Simulation summary

Formula & Space group & System & experiment & Method & V/N [Å3/atom] \\
\hline
TiNiPtAl & F-43m & at 8 GPa & - & BEEF-vdW & 13.7 \\
Ga$_{3}$P$_{2}$As & Pmn2$_{1}$ & - & - & GFN1-xTB (tight binding) & 23.0 \\
CrSbF6 & R-3 & - & - & TM & 13.4 \\
ordered Mg$_{0.5}$Zn$_{0.5}$Te & R3m & - & - & MACE-MPA-0 (machine-learned potential) & 32.2 \\
V$_{2}$WRh & P4/mmm & - & - & rSCAN & 14.0 \\
Zr$_{2}$MoAu & Fm-3m & (001) biaxial strain, ε = +3% & - & EAM (force field) & 20.5 \\
Y3Ga5O4 & C2 & - & - & PBEsol & 17.3 \\
HfZr$_{2}$NiRu$_{2}$ & I4mm & - & - & PBEsol & 16.5 \\
MgLiCuSnS4 & I-4 & +3% biaxial strain in the (001) plane & - & r2SCAN & 21.7 \\
AgSO$_{4}$ (silver(II) sulphate) & P-1 & (010) biaxial strain, ε = -1.5% & - & PET-OMAD-S (machine-learned potential) & 13.8 \\
ScInO$_{3}$ & Pna2$_{1}$ & - & - & mBEEF & 12.0 \\
chalcopyrite cadmium germanium diarsenide & I-42d & uniaxial [110] strain of -1.5% & - & r2SCAN & 25.1 \\
InAl$_{2}$N$_{3}$ & I-4m2 & (001) biaxial strain, ε = -0.5% & - & r2SCAN & 11.9 \\
WMo$_{5}$ & P-3m1 & - & - & r2SCAN & 15.7 \\
La2Sn2Te & R-3m & - & - & PET-OMat-S (machine-learned potential) & 32.5 \\
YScIn2N4 & C2/m & -2.4% biaxial strain in the (001) plane & - & MACE-MPA-0 (machine-learned potential) & 12.8 \\
MgY$_{3}$O & Pmmm & - & - & rMS-RPBEl & 23.8 \\
B2AsN & P-4m2 & at 8 GPa & - & GFN1-xTB (tight binding) & 9.2 \\
NbRhPtZn & I-4m2 & - & - & r2SCAN+SOC & 14.9 \\
MnGa$_{4}$ & Im-3m & (111) biaxial strain, ε = +2% & - & PBEsol & 17.3 \\
Ta$_{3}$Al$_{5}$ & Cmmm & - & - & GAM & 16.0 \\
MgGa2Se3Te & P1 & - & - & SevenNet-0+D3(BJ) (machine-learned potential) & 26.0 \\
ordered GaP$_{0.8}$Sb$_{0.2}$ & I-4m2 & - & - & MACE-MPA-0 (machine-learned potential) & 22.4 \\
KICl$_{2}$ (potassium iododichloride) & C2/c & - & KICl2 (P21/c): volume = 33.47 Å³/atom (diffraction) & r2SCAN+D4 & 36.6 \\
scheelite lutetium orthoniobate & - & - & - & BEEF-vdW & 12.4 \\
Ca$_{2}$GeI$_{6}$ & R-3m & - & - & LDA & 35.8 \\
η-AuSn$_{4}$ & Ccce & uniaxial [100] strain of +0.8% & unstrained AuSn4 (Aea2): volume = 24.84 Å³/atom (diffraction) & PBEsol & 24.9 \\
Sr$_{3}$Ti$_{2}$SnO$_{9}$ & P-3m1 & uniaxial [11-20] strain of -1.2% & - & rigid-ion Morse (force field) & 12.4 \\
fluorite-type CoSi2 & Fm-3m & - & volume = 12.87 Å³/atom (diffraction) & GAM & 12.2 \\
Bi4Sb2Se3 & P-3m1 & - & - & PET-MAD-S 1.6+D3(BJ) (machine-learned potential) & 29.6 \\
Nb$_{6}$C$_{2}$ON$_{3}$ & Cm & - & - & HSE06 & 11.5 \\
tetragonal molybdenum digermanide & - & uniaxial [100] strain of -2.4% & unstrained MoGe2 (Pnma): volume = 15.65 Å³/atom (diffraction) & MS-PBEl & 14.8 \\